DFT results

Calculations on Lu6Fe4Pd5 [Cmmm] with r²SCAN yield a formation energy per atom of -0.52 eV/atom. With r2SCAN+rVV10, we obtain for Cs2BiF7 [Fmm2] a formation energy per atom of -2.55 eV/atom. Calculations on Mg3CdZn2As4 [P42mc] with r²SCAN yield a donor level depth EC − ED (hydrogenic model) of 1.8 meV, an aB* of a hydrogen-like donor of 171.9 Å and a static relative permittivity εr screening a point charge of 23.8. With r²SCAN, we obtain for Ag8CuV7F48 [C2/m] a formation energy per atom of -2.40 eV/atom. With r²SCAN, we obtain for KCo2ThN2 [P42/mcm] (remark: the magnetic order is undecided) a maximum local moment m_max of 1.56 μB, a net magnetization of 0.36 T, an absolute spin polarisation at the Fermi level of 85 % and a min(E_non-FM) − EFM of 2 meV per magnetic atom. Calculations on a (11-22) slab of TiTa4N5 [P-62m] with r²SCAN yield a surface formation energy of 2.97 J/m². With HSE06, we obtain for SmZnAsO [P4/nmm] (remark: 4f levels left out) a computed minimum direct band gap of 1.77 eV. Experiment gives it a band gap of 1.9 eV (optical). With r²SCAN, we obtain for Fe3Ga2 [C2/m] a ρ_calc of 8.05 g/cm3, a cohesive energy per atom of 4.01 eV/atom and a density of states at the Fermi energy of 0.471 per eV per atom. With the study of a defect in HSE06 (with r2SCAN+rVV10's lattice and size correction), we obtain for the H_i defect in HgAl2F6 [Fd-3m] a donor level below the CBM (HSE06) of 3.53 eV, a defect acceptor charge transition level (CTL) relative to EV from the HSE06 hybrid functional of 3.36 eV, a deepest defect level from the nearest band edge (HSE06) of 1.61 eV and a HSE06 defect formation energy of interstitial hydrogen in the +1 charge state (Fermi level at the VBM, H2 gas reservoir) of 1.18 eV. With r²SCAN, we obtain for Y2GaGe [Cmcm] a formation energy per atom of -0.80 eV/atom. With r²SCAN, we obtain for AcPdIn [Pnma] a ρ_calc of 9.58 g/cm3, a decomposition energy (negative if stable) of 13 meV/atom, a cohesive energy per atom of 4.17 eV/atom and a density of states at the Fermi energy of 0.46 per eV per atom. Calculations on Rb2MgSiS4 [I-42m] with r2SCAN+rVV10 yield a magnetic moment per atom of 0.00 μB per atom. With r2SCAN+rVV10, we obtain for CaHg2Cd3F12 [Pmm2] a bulk modulus of 111 GPa. Calculations on HfVOs [Imma] with r²SCAN yield a bulk modulus of 230 GPa. Calculations on BiAlWO6 [P31c] with r²SCAN yield a shear modulus of elasticity of 60 GPa and a Young's modulus of 147 GPa. Calculations on a (112) slab of NbGa2Al [I-4m2] with r²SCAN yield a ΔE_ads of undissociated CH4 at the r²SCAN level of -0.16 eV. With PBEsol, we obtain for Ti2Al3 [C2/m] a formation energy per atom of -0.40 eV/atom. With r2SCAN+U, we obtain for LiMoO2 [Pmmn] a magnetic moment per atom of 0.00 μB per atom. With r²SCAN, we obtain for PdBiSb [P213] a volume of 24.6 Å^3/atom. With r2SCAN+rVV10, we obtain for the (011) surface of Hg2Cd2TeSe3 [C2] a surface formation energy of 0.35 J/m². With r2SCAN+U, we obtain for CrWO4 [P21/c] a shear modulus of elasticity of 122 GPa and a Young's modulus of 314 GPa. With r2SCAN+rVV10, we obtain for Mg5SeS4 [R-3m] a shear modulus of elasticity of 48 GPa and a Young's modulus of 120 GPa. Calculations on the (041) surface of Nd2Ir2O7 [Cmc21] with r²SCAN yield a surface formation energy of 1.01 J/m². Calculations on LiMnPO4 (lithium manganese(II) phosphate) [Pnma] with r2SCAN+U yield a formation energy per atom of -2.53 eV/atom. With r²SCAN, we obtain for CsRb2Bi2Ta3O12 [R-3m] a fractional area of the dominant set of symmetry-equivalent faces on the Wulff polyhedron of 77 %, a flatness of the equilibrium crystal shape of 6.29, an elongation of the equilibrium crystal habit of 1 and a formation energy E_f of 5 nm NPs of -2.360 eV/atom. Calculations on the (021) surface of MoNiBi4 [P21212] with r2SCAN+rVV10 yield a vacuum work function of 4.37 eV. With r²SCAN, we obtain for ScNbFeAl3 [R-3m] an average energy of a set of vacancies of 1.87 eV. With r²SCAN, we obtain for a (10-12) slab of Li2BaSrSb2 [P-3m1] a surface formation energy of 0.62 J/m². With HSE06, we obtain for Lu11Y11Ag2O36 [P1] a computed fundamental gap including spin–orbit effects of 1.84 eV. With HSE06, we obtain for Ga4Se3S [P3m1] a volume of 26.8 Å^3/atom. Calculations on Ge3Nb3O14 [P-1] with HSE06 yield a computed minimum direct band gap of 2.21 eV. With r²SCAN, we obtain for MgAlBO4 [Pc] a ρ_calc of 3.48 g/cm3 and a cohesive energy per atom of 6.26 eV/atom. In experiments on MgAlBO4 (sinhalite, Pnma), the density is 3.465 g/cm³ (single crystal, golden-brown natural gem, lowest values found).